Computed values

## Hf2 S4 Ta1 Te2 (space group Cm, no. 8)
r2SCAN+rVV10 results
volume: 24.2 Å³/atom

## Hg1 Po1 (space group P3_121, no. 152)
PBEsol results
volume: 31.9 Å³/atom
experiment: Hg1 Po1 (Fm-3m): volume 30.52 Å³/atom (diffraction)

## Au1 Cu4 Zr1 (space group F-43m, no. 216)
SevenNet-0 (machine-learned potential) results
volume: 14.3 Å³/atom

## Co3 Ni3 W2 (space group R32, no. 155)
r2SCAN results
volume: 11.6 Å³/atom

## Pb4 S4 Se1 Sn4 Te3 (space group Cm, no. 8)
r2SCAN results
remark: doubtful: the cells may differ in a second way, such as a distortion that only some of them made, so their differences needn't come from the stated change
volume: 29.5 Å³/atom

## beta-PbO2 (space group P4_2/mnm, no. 136)
PBEsol results
volume: 14.2 Å³/atom
experiment: volume 13.87 Å³/atom (diffraction)

## Ir4 Ni5 (space group I4/mmm, no. 139)
PET-OMat-S (machine-learned potential) results
volume: 12.6 Å³/atom

## Cd1 Hg2 S5 Zn2 (space group R3m, no. 160)
r2SCAN results
volume: 23.2 Å³/atom